Simulation summary

ordered Ta0.5Nb0.5W (Imm2); DFT (r2SCAN); calculated band gap 0.00 eV
CrN (P63mc); DFT (r2SCAN); near-Fermi-level density of states (DOS, window half-width ≈ 0.4 eV) 0.572 states/eV per atom
IrRh2Zn (Cmmm); HSE12; near-Fermi-level density of states (DOS, window half-width ≈ 0.2 eV) 0.485 states/eV per atom; Fermi-surface average of vF 7.089 10⁵ m/s
wurtzite-derived Mg2PN3, -1% (100) biaxial strain; DFT (r2SCAN); longest N bond length in the first coordination shell 1.680 Å; εzz (z normal to the (100) plane) 0.705 %
Ta2V3Mn (R-3m); DFT (r2SCAN); unit-cell parameter a 5.017 Å; lattice parameter c 11.90 Å; mass per unit volume 10.94 g/cm^3; mean nearest-neighbour (NN) spacing 2.594 Å
Mg2ScAl3O8 (R-3m); evGW0@r2SCAN; calculated band gap 7.56 eV
diamond (C); DFT-PBEsol; Voigt–Reuss–Hill shear modulus 526.7 GPa; Young's modulus (Voigt–Reuss–Hill average) 1137 GPa; elastic stiffness coefficient c11 1069 GPa; elastic stiffness coefficient c12 141.9 GPa; elastic stiffness coefficient c44 573.7 GPa; VRH Poisson's ratio 0.080 [expt.: shear modulus 540 GPa (diamond, 298 K, polycrystalline average), Young's modulus 1000 GPa (diamond, type IIa), C11 1076 GPa (diamond, single crystal, 293 K, ultrasonic), C12 124 GPa (single crystal, 300 K), C44 578 GPa (single crystal, 300 K), Poisson's ratio 0.07 (diamond, indenter)]
In2AlGaP2Sb2 (Cm), -2.4% (010) biaxial strain; DFT (r2SCAN); strain-induced change in total energy 12.72 meV atom⁻¹; average in-plane stress (tensile positive) -3.176 GPa